Computed values

Q: What does r2SCAN meta-GGA give for Y6AmO12 (space group R-3, #148)?
A: The magnetisation is 0.13 T.

Task: estimate the r2SCAN meta-GGA result for Fe2TaGe (space group Fm-3m) (remark: metallic, and in good metals electrons carry most of the heat).
Answer: bulk over shear modulus 1.94, longitudinal sound speed 5.30 km/s, transverse sound speed 2.93 km/s, mean sound speed 3.26 km/s, Debye temperature 413 K and minimum lattice thermal conductivity 1.1 W/(m K)

Task: estimate the r2SCAN+rVV10 result for TlGaPaCl6 (space group P-31c, #163).
Answer: mean Bader basin volume (Tl) 33.1 Å³, mean Bader basin volume (Ga) 24.0 Å³, mean Bader basin volume (Pa) 19.8 Å³ and mean Bader basin volume (Cl) 35.1 Å³

Q: What does r2SCAN meta-GGA give for Ag3Sn (space group Imm2, #44)?
A: The volume is 19.0 Å³/atom.
As measured, Ag3Sn (Pmmn) has a volume of 18.49 Å³/atom (diffraction).

Task: estimate the r2SCAN meta-GGA result for Zr4Nb2Ga3C3 (space group C2/c, #15).
Answer: states at the Fermi level per eV per atom of its element (Zr 4d) 0.52, states at the Fermi level per eV per atom of its element (Nb 4d) 0.60, states at the Fermi level per eV per atom of its element (Ga 4s) 0.014, states at the Fermi level per eV per atom of its element (Ga 4p) 0.15 and states at the Fermi level per eV per atom of its element (C 2p) 0.040

Q: What does r2SCAN meta-GGA give for Sr2CuTiSe5 (space group Cmc21, #36)?
A: The states at the Fermi level per eV per atom of its element (Sr 4d) is 0.059, the states at the Fermi level per eV per atom of its element (Cu 3d) is 0.71, the states at the Fermi level per eV per atom of its element (Ti 3d) is 0.36 and the states at the Fermi level per eV per atom of its element (Se 4p) is 0.55.

Task: estimate the r2SCAN meta-GGA result for Pd4Pt3Cu2 (space group C2/m) (remark: metallic, and in good metals electrons carry most of the heat).
Answer: bulk over shear modulus 3.33, longitudinal sound speed 4.47 km/s, transverse sound speed 2.07 km/s, mean sound speed 2.33 km/s, Debye temperature 286 K and minimum lattice thermal conductivity 0.81 W/(m K)

Task: estimate the r2SCAN meta-GGA result for Y13In2 (space group P-1, #2).
Answer: nearest neighbours (Y–In) 3.17 Å and nearest neighbours (Y–Y) 3.32 Å